Calculated properties

[r²SCAN] Ti₃Ba₆Te₂O₁₈ (space group R-3m): volume = 13.6 Å3/atom
[r²SCAN+rVV10] ordered IrTe₁.₅Se₁.₅ (space group Fdd2), (102) surface (remark: may be polar): surface energy σ = 0.80 J/m²
[DD-r²SCANH] CaMgAlPN4 (space group I-4): DD-r2SCANH minimum direct gap minus fundamental gap = 0.43 eV
[r²SCAN] NiFe₂Si₃ (space group Cmmm), (100) surface: surface energy σ = 1.37 J/m²
[rev-vdW-DF2] TaMoN (space group P4/nmm): volume = 12.3 Å3/atom; vs measured: volume = 12.34 Å³/atom (diffraction)
[r²SCAN+rVV10] BaTeSe (space group Cc), (111) surface: surface energy σ = 0.37 J/m²
[HSE] Ir₅CuLa₁₂O₃₆ (space group P-1): calculated E_gap = 0.00 eV
[r²SCAN] Ta2N3 (space group Ia-3): shear modulus G = 81 GPa, elastic modulus (E) = 221 GPa
[r²SCAN+rVV10] GaCa₅Rb₉Br₁₀F₁₀ (space group I4): D_calc = 3.83 g/cc, energy relative to the most stable decomposition products = 106 meV atom⁻¹, cohesive energy = 4.09 eV atom⁻¹
[r²SCAN] HfFeN₂ (space group P3m1): D_calc = 9.17 g/cc, energy relative to the most stable decomposition products = 85 meV atom⁻¹, cohesive energy = 6.21 eV atom⁻¹, density of states at the Fermi energy = 0.12 per eV per atom
[r²SCAN] PtSi2 (space group Fm-3m): formation enthalpy = -0.43 eV atom⁻¹
[DD-r²SCANH with spin-orbit coupling] Na2TiTeO6 (space group R3): DD-r2SCANH minimum direct gap minus fundamental gap = 0.06 eV